Calculated properties

Within r²SCAN, CuPbSm (P63mc) is found to have an average volume per atom of 23 Å³/atom.
Within r²SCAN+rVV10, Cl4KMgNa (P21/m) is found to have an average volume per atom of 27 Å³/atom.
CdF6MgPb (P-31c) was studied in r²SCAN, where its average volume per atom equals 15 Å³/atom.
Ba2CeCu2S5 (C2/m) was studied in r²SCAN, where its average volume per atom equals 24 Å³/atom.
Within r²SCAN+rVV10, C5H9LuN2O8 (C2221) is found to have an average volume per atom of 10 Å³/atom. In experiments on it, the volume is 10.09 Å³/atom (293 K, diffraction).
Within r²SCAN+rVV10, Ba5AlAt5 (C2/m) is found to have an average volume per atom of 50 Å³/atom.
Ir2Sr13 (P-1) was studied in r²SCAN, where its average volume per atom equals 49 Å³/atom.
Pb3O2(SO3) (Cmc21) was studied in r²SCAN+rVV10, where its average volume per atom equals 17 Å³/atom.
GaLiPdZr (F-43m) was studied in r²SCAN, where its average volume per atom equals 16 Å³/atom.
Cs3MoF6 (Fm-3m) was studied in r²SCAN+U, where its average volume per atom equals 23 Å³/atom.
LaSc2Cu4Al (R-3m) was studied in r²SCAN, where its average volume per atom equals 19 Å³/atom.
GaIn2MgSn2 (Ibam) was studied in r²SCAN, where its average volume per atom equals 25 Å³/atom.